First-principles data

compound & symmetry & system & method & remark & result & experiment \\
\hline
rhombohedral GaInN$_{2}$ & R$\bar{3}$m, No. 166 & - & GGA-PBEsol & doubtful & orientationally averaged effective hole mass (harmonic average) 0.588 m_0 & - \\
PbZn5S3Se3 & P3m1 & - & GGA-PBEsol & - & orientationally averaged effective hole mass (harmonic average) 0.457 m_0 & - \\
trigonal GaAl$_{7}$N$_{8}$ & P3m1, No. 156 & at 3 GPa & GLLB-SC & - & orientationally averaged effective hole mass (harmonic average) 0.908 m_0 & - \\
W3MoS8 & P-6m2 & - & LDA & - & orientationally averaged effective hole mass (harmonic average) 0.693 m_0 & - \\
Na2In2S3 & C2/m & - & GGA-PBE & - & orientationally averaged effective hole mass (harmonic average) 0.614 m_0 & - \\
monoclinic InAu$_{7}$O$_{4}$ & C2/m, No. 12 & - & GGA-PBEsol & doubtful & orientationally averaged effective hole mass (harmonic average) 1.000 m_0 & - \\
hexagonal zinc(II) sulfide & - & -1.2% uniaxial strain along [11-20] & GGA-PBEsol & - & orientationally averaged effective hole mass (harmonic average) 0.427 m_0; strain-induced change in total energy 0.884 meV atom⁻¹; uniaxial stress (tension positive) -1.140 GPa & unstrained ZnS (P63mc): hole mass 0.49 m_e (in the basal plane, top) \\
Zn7S4Se3 & R3m & - & r²SCAN & - & orientationally averaged effective hole mass (harmonic average) 0.423 m_0 & - \\
monoclinic La$_{2}$YAlO$_{6}$ & C2/m, No. 12 & - & GGA-PBEsol & - & orientationally averaged effective hole mass (harmonic average) 1.341 m_0 & - \\
Pb2ZrTiO6 & P4mm & - & GGA-PBE & - & orientationally averaged effective hole mass (harmonic average) 0.579 m_0 & - \\
LiOH & P4/nmm & +2% biaxial strain in the (001) plane & PBE+D3(BJ) & - & orientationally averaged effective hole mass (harmonic average) 1.810 m_0; strain-induced change in total energy 1.269 meV atom⁻¹; avg. in-plane stress (+ = tension) 1.448 GPa & - \\
rhombohedral CdSnPSb & R3m, No. 160 & - & r²SCAN & doubtful: the gap is so narrow that the bands may be inverted & orientationally averaged effective hole mass (harmonic average) 0.090 m_0 & - \\
BaZrO3 & I4/mcm & -1.5% uniaxial strain along [001], other dimensions held & GGA-PBEsol & doubtful & orientationally averaged effective hole mass (harmonic average) 1.305 m_0 & - \\
monoclinic TaNbO$_{5}$ & Pm, No. 6 & -1% uniaxial strain along [001] & LDA & - & orientationally averaged effective hole mass (harmonic average) 1.910 m_0; strain-induced change in total energy 0.406 meV atom⁻¹; uniaxial stress (tension positive) -0.503 GPa & - \\
tetragonal Ba$_{2}$HfPbO$_{6}$ & P4/mmm, No. 123 & - & LDA & doubtful & orientationally averaged effective hole mass (harmonic average) 0.571 m_0 & - \\
monoclinic MnSe$_{2}$O$_{6}$ & P2$_{1}$/c, No. 14 & -1.5% uniaxial strain along [001] & r²SCAN & doubtful & orientationally averaged effective hole mass (harmonic average) 2.793 m_0 & - \\